First-principles data

Hg3Zn3Se4Te2 in P3m1 by DFT (LDA) → energy of formation -0.3 eV per atom
C₆H₁₈Si₂Te in C2/c, no. 15 by PET-MAD-S 1.6+D3(BJ) (machine-learned potential) → energy of formation -0.2 eV per atom
Co₂Si in P6₃/mmc, no. 194 by AM05 → energy of formation -0.5 eV per atom [measured: Co2Si (Pnma): formation enthalpy -115 kJ/mol (298 K)]
MoRhNiAg in P4mm, no. 99 by PET-OMat-S (machine-learned potential) → energy of formation 0.2 eV per atom
Ta₂AlWN₂ in P2₁/m, no. 11 by DFT-PBEsol → energy of formation -0.8 eV per atom
CdCoSe₂ in P-4m2, no. 115 by hybrid DFT (HSE06) (remark: not the ground state; doubtful: it includes the strain energy of another functional's geometry) → energy of formation -0.5 eV per atom
HfSnMnN in Cmcm by PET-OMat-S (machine-learned potential) (remark: doubtful: it includes the strain energy of another functional's geometry) → energy of formation -0.1 eV per atom
Sn₄SiGe₃ in R3m, no. 160 by SCAN → energy of formation 0.1 eV per atom
CsCl-type LaSb in Pm-3m by hybrid DFT (HSE06) (remark: doubtful: it includes the strain energy of another functional's geometry) → energy of formation -1.2 eV per atom [measured: LaSb (Fm-3m): formation enthalpy -261.1 kJ/mol (300 K, direct-reaction isoperibol calorimetry)]
Al₃MoRu₂ in P4/mmm, no. 123 by DFT-PBEsol → energy of formation -0.4 eV per atom
BaCaAl2Bi4 in Imma by PET-OMAD-S (machine-learned potential) → energy of formation -0.4 eV per atom
CrB in P6₃/mmc, no. 194 by MS0 → energy of formation 0.4 eV per atom [measured: CrB (Cmcm): formation enthalpy -75.3 kJ/mol (298.15 K)]